Calculated properties

compound & symmetry & method & average volume per atom [Å³/atom] & experiment \\
\hline
CoTi2Te4 & C2/m & DFT-r2SCAN & 23.8 & - \\
Zn2GeSiP4 & No. 82 & DFT-HSE06 & 19.6 & - \\
BiMoO4 & No. 52 & vdW-DF3-opt2 & 13.5 & - \\
Ca2Pt3Si5 & No. 72 & DFT-r2SCAN & 17.2 & - \\
Dy3GaO6 & Cmc21 & DFT-r2SCAN & 13.2 & volume 13.43 Å³/atom (diffraction) \\
MnTi2O4 & No. 227 & DFT-r2SCAN & 11.2 & - \\
CrB-type scandium monosilicide & No. 63 & DFT-r2SCAN & 18.1 & - \\
quicklime & No. 194 & r²SCAN+rVV10 & 16.2 & CaO (Fm-3m): volume 13.92 Å³/atom (298 K, diffraction) \\
alpha-LiFeO2-type lithium indium oxide & - & DFT-HSE06 & 10.9 & - \\
Cu3AsS4 & Pmn21 & r²SCAN+rVV10 & 17.9 & volume 18.27 Å³/atom (diffraction) \\
CaLuMn4Si4 & No. 123 & DFT-r2SCAN & 16.7 & - \\
CuHg2GaS4 & I-4 & DFT-r2SCAN & 22.0 & - \\
Pt3Te2 & No. 155 & r²SCAN+rVV10 & 20.9 & - \\
Y3C2 & No. 164 & r²SCAN+rVV10 & 21.0 & - \\
U2Ir3Ga & No. 194 & DFT-r2SCAN & 17.6 & - \\
CaLaGa3OS6 & No. 4 & r²SCAN+rVV10 & 21.7 & - \\
Sc6Sn2O & No. 164 & DFT-r2SCAN & 19.9 & - \\
Tm3CrO6 & No. 148 & DFT-r2SCAN & 12.8 & - \\
Ba4MnTiO8 & No. 65 & r²SCAN+U & 14.9 & - \\
Sc2Nb3Si3 & Amm2 & DFT-r2SCAN & 17.3 & - \\
NiRhTeO6 & P42nm & r²SCAN+U & 10.7 & - \\
delafossite LaCuO2 & No. 166 & DFT-r2SCAN & 18.1 & volume 18.10 Å³/atom (diffraction) \\
SrCa2Zn2 & No. 65 & DFT-r2SCAN & 31.8 & - \\
Y4N3 & No. 166 & vdW-DF3-opt2 & 17.1 & - \\